Calculated properties

When IrCd2 (Fm-3m) is calculated with SCAN, the mean atomic volume is 20.8 Å^3/atom. We ran TM on CaYS2 (P4/mmm) and found that its mean atomic volume is 21.5 Å^3/atom. When ordered CdS0.8Se0.2 (R3m) is calculated with DFT-PBEsol, the mean atomic volume is 25.4 Å^3/atom. When PdAl5 (I4/mcm) is calculated with DFT (r2SCAN), the mean atomic volume is 16.8 Å^3/atom. We ran PET-OMat-S (machine-learned potential) on BaSrMg4Cu4 (Cmmm) and found that its mean atomic volume is 23.1 Å^3/atom. We ran DFT-PBEsol on In3AsSeS (C2) and found that its mean atomic volume is 22.8 Å^3/atom. When SiO2 (P6322) is calculated with non-SCC DFTB (tight binding), the mean atomic volume is 14.7 Å^3/atom. Experimentally, SiO2 (P3221) has a volume of 12.54 Å³/atom (diffraction). When Zr3S2Se4 (R3) (uniaxial strain ε = +2% along [0001]) is calculated with PET-OMat-S+D3(BJ) (machine-learned potential), the mean atomic volume is 24.0 Å^3/atom. We ran PET-OMAD-S (machine-learned potential) on Zr2MoCu (Fm-3m) and found that its mean atomic volume is 17.3 Å^3/atom. We ran SCAN on SrTiIrGa (F-43m) and found that its mean atomic volume is 17.7 Å^3/atom. When Ag3TaSe4 (P-43m) is calculated with DFT-PBEsol, the mean atomic volume is 28.5 Å^3/atom. When Ir2InGe (P4/mmm) is calculated with MACE-MPA-0 (machine-learned potential), the mean atomic volume is 15.8 Å^3/atom. We ran DFT-PBEsol on Al2NP (R3m) (ε_biax = -1.5% in the (0001) plane) and found that its mean atomic volume is 14.6 Å^3/atom. When high-temperature tetragonal niobium oxyphosphate (ε_biax = +0.8% in the (100) plane) is calculated with hybrid DFT (HSE06), the mean atomic volume is 12.4 Å^3/atom. In the lab, unstrained NbPO5 (P4/n) shows a volume of 11.97 Å³/atom (diffraction). We ran HISS on CrAu4 (C2/m) (+1.5% biaxial strain in the (001) plane) and found that its mean atomic volume is 17.5 Å^3/atom. We ran vdW-DF3-opt1 on HgCaC4N4S4 (I-4) and found that its mean atomic volume is 18.4 Å^3/atom. When YLuPAsO8 (I-4m2) is calculated with LDA+U, the mean atomic volume is 11.9 Å^3/atom. We ran hybrid DFT (HSE06) on ScAuAg (I4mm) (uniaxial strain ε = -2% along [110]) and found that its mean atomic volume is 18.3 Å^3/atom. When TiReSn2S8 (C2/m) is calculated with DFT (LDA), the mean atomic volume is 21.0 Å^3/atom. When ZnTiO3 (P-1) is calculated with MACE-MPA-0 (machine-learned potential), the mean atomic volume is 14.8 Å^3/atom. When Co2Fe3 (C2/m) (ε_biax = +1.2% in the (001) plane) is calculated with MEAM (force field), the mean atomic volume is 11.7 Å^3/atom. We ran DFT (r2SCAN) on MgZnSb2O7 (C2) and found that its mean atomic volume is 13.8 Å^3/atom. We ran DFT-PBEsol on AgTlSe2 (C2/m) and found that its mean atomic volume is 22.6 Å^3/atom. Experimentally, AgTlSe2 (P-31m) has a volume of 28.01 Å³/atom (diffraction). When SrCa3P2 (R-3m) is calculated with rVV10, the mean atomic volume is 36.0 Å^3/atom. When Ti3Ir2Pt (P4/mmm) (ε_biax = +2.4% in the (001) plane) is calculated with DFT (LDA), the mean atomic volume is 14.7 Å^3/atom. We ran SOGGA on SnO2 (tin dioxide) (I4/m) and found that its mean atomic volume is 15.1 Å^3/atom. Experimentally, SnO2 (P42/mnm) has a volume of 11.91 Å³/atom (diffraction). We ran DFT-PBEsol on YCu4Zn2 (I4/mmm) and found that its mean atomic volume is 14.2 Å^3/atom. We ran DFT (r2SCAN) on Ba3HfSnPbO9 (P3m1) and found that its mean atomic volume is 14.8 Å^3/atom. We ran r2SCAN+D4 on Zn2Si (Fm-3m) (ε_biax = -1% in the (001) plane) and found that its mean atomic volume is 16.3 Å^3/atom. We ran DFT (r2SCAN) on SnAs (tin arsenide) (P63/mmc) (remark: doubtful: two programs disagree under PBEsol) and found that its mean atomic volume is 28.7 Å^3/atom. We ran TM on wurtzite magnesium oxide (P63mc) and found that its mean atomic volume is 11.8 Å^3/atom. Experimentally, MgO (Fm-3m) has a volume of 9.28 Å³/atom (77 K, diffraction). When Rb2InScS4 (P2/m) is calculated with MACE-MPA-0 (machine-learned potential), the mean atomic volume is 25.4 Å^3/atom.